Calculated properties

FePdAsCl (Pmm2)
functional: GGA-PBEsol
net magnetic moment: 0.73 μB per atom

manganese arsenide (MnAs) (P63/mmc, hexagonal), P63/mmc before relaxation
functional: LDA
net magnetic moment: 0.99 μB per atom
expt.: saturation moment per atom = 1.8 μB (polycrystal, 2 K, SQUID magnetometry)

H2NiO2 (P3m1, trigonal)
functional: rev-vdW-DF2
remark: not the ground state
net magnetic moment: 0.40 μB per atom

PbRu2SnO6 (P4/mmm, tetragonal)
functional: r²SCAN+rVV10
remark: doubtful
net magnetic moment: 0.38 μB per atom

Ti4CoSn2 (I4/mcm, tetragonal)
functional: GGA-PBE
net magnetic moment: 0.00 μB per atom

CuCrNbO4 (C2221, orthorhombic)
functional: r²SCAN
net magnetic moment: 0.00 μB per atom

Li3Fe3PdO8 (R-3m, rhombohedral), +1.6% equibiaxial strain in (0001), other strain components zero
functional: GGA-PBEsol
net magnetic moment: 0.98 μB per atom

La4FeCuO8 (Cmmm, orthorhombic)
functional: GGA-PBE
net magnetic moment: 0.21 μB per atom

perovskite LaNiO3 (R-3c, rhombohedral)
functional: RPBE
net magnetic moment: 0.11 μB per atom

Co2Ag3Cu11 (P3m1), -2.4% uniaxial strain along [0001]
functional: LDA
net magnetic moment: 0.18 μB per atom

FeCo2Ni (C2/m, monoclinic), ε = +3% along [010], all other strain components zero
functional: LDA
net magnetic moment: 1.63 μB per atom

Cr3Mn3Zn2C2 (P-4m2, tetragonal)
functional: r²SCAN+rVV10
net magnetic moment: 1.72 μB per atom